Simulation summary

Ruddlesden-Popper barium orthostannate (space group I4/mmm, No. 139), uniaxially strained by +1% along [001]
functional: DFT-HSE06
lattice constant a: 4.143 Å
lattice constant c: 13.39 Å
density: 6.606 g/cm³
mean distance to the nearest neighbour: 2.243 Å
shortest distance from O to its first shell of neighbours: 2.071 Å
longest distance from O to its first shell of neighbours: 2.072 Å
expt.: Ba2SnO4 (I4/mmm): density 6.4 g/cm³ (nanostructure, experimental, nanocrystalline powder, hydrostatic in toluene); unstrained Ba2SnO4 (I4/mmm): a = 4.143 Å (neutron powder diffraction)

In4SSe3Te2 (space group R3m, No. 160), in the Sb4SSe3Te2 lattice
functional: PBEsol+D3(BJ)
density of states within about 0.2 eV of the Fermi level: 0.231 states/eV per atom

AuAl3P4 (space group P3m1, No. 156)
functional: GFN1-xTB (tight binding)
shear modulus (Hill average): 23.68 GPa
Young's modulus (Hill average): 64.15 GPa
elastic constant C11: 102.2 GPa
elastic constant C12: 57.06 GPa
elastic constant C13: 51.97 GPa
elastic constant C33: 140.9 GPa

Au2POF5 (space group Imm2, No. 44), in the Ag2POF5 lattice
functional: DFT-HSE06
remark: without LO-TO splitting
top optical phonon: 849 cm⁻¹

InAl3N4 (space group P3m1), +2.4% biaxial strain in the (0001) plane
functional: DFT-r2SCAN
strain normal to the (0001) plane: -1.380 %

Zr2N2O (space group C2/m)
functional: DFT-r2SCAN
lowest optical phonon at the zone centre (negative if imaginary): 121.1 cm⁻¹

Na2SnMg2Te4 (space group C2/m, No. 12)
functional: DFT (LDA)
remark: doubtful: it includes the strain energy of another functional's geometry
energy of formation: -0.67 eV per atom

CaWO4 (space group I41/a)
functional: DFT-PBEsol
volume: 12.8 Å³ per atom
expt.: volume 13.03 Å³/atom (diffraction)